Within DFT (PBEsol), LaSb$_2$ (Cmcm, orthorhombic) ((001) plane strained biaxially by +0.5%) is found to have a lattice parameter a of 4.494 Å, a b of 17.30 Å, a cell length c of 4.403 Å, a ρ of 7.422 g/cm³, a mean nearest-neighbor separation of 3.159 Å and a minimum distance from La to its nearest neighbors of 3.226 Å.

In the lab, unstrained MnGeO3 (Pbca) shows a volume of 12.20 Å³/atom (diffraction). Within MACE-MPA-0 (machine-learned potential), MnGeO$_3$ (R3c, rhombohedral) ((0001) plane strained biaxially by -2.4%) is found to have an average volume per atom of 10 Å³/atom.

Within PET-OMAD-S (machine-learned potential), SnPbSeTe (P2$_1$/m, monoclinic) ((100) plane strained biaxially by -2.4%) is found to have an average volume per atom of 29 Å³/atom.

Within DFT (PBE), GeBiInTe$_4$ (I-4m2, tetragonal) (at 2 GPa) is found to have an average volume per atom of 31 Å³/atom.

CoAg$_2$Al (P3m1, trigonal) (at 5 GPa) was studied in DFT-LDA, where its N(E) within ~0.2 eV of E$_F$ equals 0.627 states/eV per atom and its average v$_F$ equals 3.950 10⁵ m/s.

In experiments on SiO2 (amorphous), the electron mass is 0.5 m_e (film, tunnelling effective mass, thermally grown thin oxide, Fowler-Nordheim tunnelling). Within r2SCAN meta-GGA, β-quartz SiO$_2$ (uniaxially strained by +3% along [1-100]) is found to have an electron effective mass of 0.52 m_0.

Within DFT-LDA, CsCl-type LiPd is found to have a bulk modulus of 101 GPa.

CdZn$_2$Te$_3$ (P3m1, trigonal) (uniaxially strained by -2% along [1-100]) was studied in DFT-LDA, where its theoretical minimum direct band gap equals 0.839 eV.

Within DFT (PBE), MgZnAsF (P-6m2, hexagonal) (remark: doubtful: the gap is so narrow that the bands may be crossed or inverted) is found to have a theoretical minimum direct band gap of 0.026 eV.

Experiment gives unstrained MgO (Fm-3m) a band gap of 7.83 eV. Within GW (G₀W₀@PBE), periclase (MgO) ((111) plane strained biaxially by +1.6%) is found to have a theoretical band gap of 6.5 eV.

HfSSe (P3m1, trigonal) was studied in rev-vdW-DF2, where its average volume per atom equals 24 Å³/atom.

Within DFT (PBE), CdCr$_2$O$_4$ (Fd-3m, cubic) (keeping the CoCr$_2$O$_4$ lattice) is found to have a maximum local spin moment of 2.830 μ_B.

Within DFT (PBEsol), CoTiCu$_2$ (Pmmm, orthorhombic) (keeping the CoNiCu$_2$ lattice) is found to have a net magnetization of 0.1 μ_B/atom.

As measured, unstrained LaPd2Ge2 (CeAl2Ga2 type, I4/mmm) has a = 4.338, c = 10.063 Å. Within r2SCAN meta-GGA, LaPd$_2$Ge$_2$ (I4/mmm, tetragonal) (uniaxially strained by -3% along [001]) is found to have a lattice parameter a of 4.437 Å, a cell length c of 9.825 Å, a ρ of 8.532 g/cm³, a mean nearest-neighbor separation of 2.664 Å, a minimum distance from La to its nearest neighbors of 3.310 Å and a largest La–ligand distance in the first coordination shell of 3.373 Å.

GaB5As6 (Pmm2) (-1% uniaxial strain along [001]) was studied in DFT (PBEsol) (remark: doubtful: the gap is so narrow that the bands may be crossed or inverted), where its theoretical minimum direct band gap equals 0.177 eV.

As measured, unstrained ZnSe (F-43m) has a shear modulus of 29.1 GPa and a Young's modulus of 70.3 GPa. As measured, unstrained ZnSe (cubic ZnS structure, F-43m) has a C11 of 81 GPa. As measured, unstrained ZnSe (cubic, F-43m) has a C12 of 48.8 GPa (293 K) and a C44 of 40.7 GPa (single crystal, 298 K). Within PET-OMAD-S (machine-learned potential), ZnSe (F-43m, cubic) (keeping the ZnS lattice) is found to have a VRH shear modulus G of 23.80 GPa, a Young's modulus E in the Hill approximation of 67.05 GPa, a C$_{11}$ of 139.4 GPa, a C$_{12}$ of 114.2 GPa and a C$_{44}$ of 36.34 GPa.